First-principles data

PBEsol gives Ti2Rh4SiGe (Cmmm) (remark: doubtful: it relaxed to a cell whose proportions differ from the given one's by over 8%) an E_f of -0.9 eV per atom.
r²SCAN gives IrGe (P2₁3, no. 198) (remark: without LO-TO splitting) a highest optical phonon frequency at Γ of 221 cm-1.
HSEsol predicts that Cs₃RbLi₂P₂ (Pm, no. 6) (uniaxially strained by +3% along [100]) has a theoretical minimum direct energy gap of 1.500 eV.
optB88-vdW gives LiZn₂GaS₄ (I4̄2m, no. 121) an elastic constant C13 of 46.24 GPa, an elastic constant C33 of 79.52 GPa, an elastic constant C44 of 37.32 GPa, a Poisson's ratio (Hill) of 0.294, a longitudinal sound velocity vl (polycrystalline) of 5.329 km s⁻¹ and a vt (polycrystal) of 2.879 km s⁻¹.
PBEsol predicts that ordered Mg₀.₅Cd₀.₅Sc (P4/mmm, no. 123) has a Debye temperature from elastic wave velocities of 329.9 K.
HSE06 gives eta-Ti3N2 (R-3m) (at 15 GPa) a theoretical Eg of 0.0 eV.
When unstrained LaAlO3 (perovskite, R-3c) is measured, the band gap is 5.6 eV. vdW-DF-cx predicts that rhombohedral perovskite lanthanum aluminium oxide (-1.5% (0001) biaxial strain) has a theoretical minimum direct energy gap of 3.793 eV.
r²SCAN predicts that scheelite-type strontium molybdate(VI) (I4₁/a, no. 88) (+1.5% (001) biaxial strain) has a theoretical Eg of 4.2 eV.
PBEsol gives CsNbO3 (P4mm) a theoretical Eg of 1.6 eV.
PET-MAD-S 1.6 (machine-learned potential) gives Fr₂NbSeI₅ (I4mm, no. 107) a cell volume per atom of 43 A^3/atom.
Experiment gives MoP (P-6m2) a volume of 14.35 Å³/atom (diffraction). r²SCAN predicts that MoP (I41md) has a cell volume per atom of 14 A^3/atom.
HSE06 predicts that Rb₃NaAuICl₂ (Pm, no. 6) has an average electron effective mass of 0.65 m₀.
LAK predicts that cubic zirconium(III) nitride has a N(E) within ~0.4 eV of EF of 0.332 states/eV per atom.
HSE06 predicts that ScZr₂Al (I4̄m2, no. 119) has a softest optical mode frequency at q = 0 (negative if unstable) of 109.3 cm-1.
r²SCAN predicts that GaAlIn₂PAs₃ (Pmm2, no. 25) has a mixing enthalpy with respect to Pmm2 GaAl₃PAs₃ and Pmm2 GaIn₃PAs₃ of 10.17 meV/atom.
PBEsol gives BaPbMgO2Br2 (Cm) (remark: without LO-TO splitting) a highest optical phonon frequency at Γ of 582 cm-1.
r²SCAN gives NbNS (P2₁/c, no. 14) a volumetric mass density of 5.497 g/cm³, a mean NN distance of 2.217 Å, a length of lattice vector a of 5.894 Å, a lattice parameter b of 5.307 Å, a c-axis lattice parameter of 5.491 Å and a lattice parameter β (conventional cell) of 102.1 deg.
WC predicts that BaGeP (P-6m2) has a N(E) within ~0.2 eV of EF of 0.475 states/eV per atom and a mean magnitude of the group velocity on the Fermi surface of 6.164 10⁵ m/s.
Experimentally, unstrained MnCo2Si (L21, Fm-3m) has an ordered moment of 3.6 μB (for Mn). PBEsol+SOC gives Heusler MnCo₂Si (-0.5% (001) biaxial strain) a N(E) within ~0.2 eV of EF of 0.302 states/eV per atom, a maximum local spin moment of 2.939 μB and a largest absolute orbital contribution to an atom's magnetic moment of 0.027 μB.
r²SCAN predicts that TaVGa₂ (Amm2, no. 38) (-0.8% (001) biaxial strain) has a longest V bond length in the first coordination shell of 3.293 Å.
PBEsol predicts that RhAl₃S₆ (R3̄, no. 148) has a cell volume per atom of 17 A^3/atom.
rVV10 predicts that NbIO₄F₂ (P1, no. 1) has a compression modulus of 28 GPa.
HSE06 gives Ca₂ZrSnN₄ (P2/m, no. 10) (at 4 GPa) a theoretical Eg of 2.2 eV.
LDA predicts that Ba3Mg2Cu2P4 (P-3m1) has an E_f of -0.9 eV per atom.
LDA gives delta-AuSn (P63/mmc) a N(E) within ~0.2 eV of EF of 0.324 states/eV per atom and a mean magnitude of the group velocity on the Fermi surface of 11.60 10⁵ m/s.
PBEsol predicts that V4NiZn (P4/mmm) has a N(E) within ~0.4 eV of EF of 0.923 states/eV per atom and a highest phonon frequency at q = 0 for the cell used in the calculation of 338.9 cm-1.
LDA gives AuSnSb (P3m1, no. 156) (at 3 GPa) a cell volume per atom of 23 A^3/atom.
SCAN predicts that PtZnIn (F4̄3m, no. 216) has a cell volume per atom of 19 A^3/atom.
MACE-MPA-0 (machine-learned potential) predicts that Ag₂HgGeS₂Te₂ (C2, no. 5) (uniaxially strained by -4.5% along [010]) has a softest optical mode frequency at q = 0 (negative if unstable) of 24.59 cm-1.
HSE06 predicts that MgHf₃N₄ (Pm3̄m, no. 221) has a N(E) within ~0.2 eV of EF of 0.128 states/eV per atom, a G_VRH of 186.9 GPa, an aggregate Young's modulus Y (VRH) of 453.0 GPa, an elastic constant C11 of 522.2 GPa, an elastic constant C12 of 131.9 GPa and an elastic constant C44 of 181.6 GPa.
PBEsol gives NiMoP₂ (P6₃/mmc, no. 194) a N(E) within ~0.2 eV of EF of 0.286 states/eV per atom.
In experiments on LiInS2 (Pna21), the highest zone-centre phonon is 400 cm⁻¹ (at room temperature, by infrared reflectivity, on a single crystal). AM05 gives LiInS₂ (lithium indium disulfide) (P3m1, no. 156) (remark: without LO-TO splitting) a highest optical phonon frequency at Γ of 381 cm-1.